Computed values

Ca2PtNi3 (R-3m), Ti on the Ca site, sublattice concentration 1/8
functional: PBEsol
substitution energy E_sub: 0.43 eV

La6Sb3As2Te (C2/m), neutral As vacancy, 36-atom cell, μ_i = μ_i(pure element)
functional: TM
remark: doubtful: it includes the strain energy of another functional's geometry
E_f: 3.81 eV

K2VCl3F (Immm), (010) surface, 12.2 Å film
functional: PET-OMat-S+D3(BJ) (machine-learned potential)
remark: not the ground state
surface energy γ: 0.39 J/m2

Mg5Zn4Al4 (I4/m)
functional: PBEsol
calculated bandgap energy: 0.00 eV

Ti2V6C4AsP3 (Cm)
functional: r2SCAN
atomic volume: 11.6 Å³/atom

Zr3Ta4C7 (P1), neutral C self-interstitial, 42-atom cell, μ_i = μ_i(pure element)
functional: HSE06
remark: doubtful: it includes the strain energy of another functional's geometry
E_f: 4.07 eV

Pt9In2Bi (P4/mmm), neutral Pt vacancy (site 2 of 4), 24-atom cell, μ_i = μ_i(pure element)
functional: PBEsol
E_f: 0.97 eV

La2CoNiO5 (P-1)
functional: HSE06
remark: doubtful: the cells may be in different spin or electronic states, so their differences needn't come from the stated change
E_mix (ref. La2Ni2O5 and La2Co2O5, both C2/c): -2.046 meV per atom

Pb7S5SeTe (Cm), neutral Cu interstitial, 42-atom cell
functional: r2SCAN
max. displacement of host atoms: 0.248 angstrom

Co2N (Pnnm)
functional: HSE06
N(E) within ~0.2 eV of E_F: 0.406 states/eV per atom

TiIrGe (P-6m2)
functional: MACE-MPA-0 (machine-learned potential)
elastic stiffness coefficient c44: 47.67 GPa
VRH Poisson's ratio: 0.349
isotropic aggregate V_P: 5.028 km s⁻¹
S-wave velocity of the polycrystalline material: 2.421 km s⁻¹
θ_D from the mean sound velocity: 327.6 K
expt.: TiIrGe (Pnma): Debye temperature 399 K (polycrystal, calorimetric, T^3 term of low-temperature specific heat)

GeSi8C3 (Pmm2), neutral Si vacancy (site 2 of 5), 48-atom supercell
functional: LDA
N(E) within ~0.4 eV of E_F: 0.176 states/eV per atom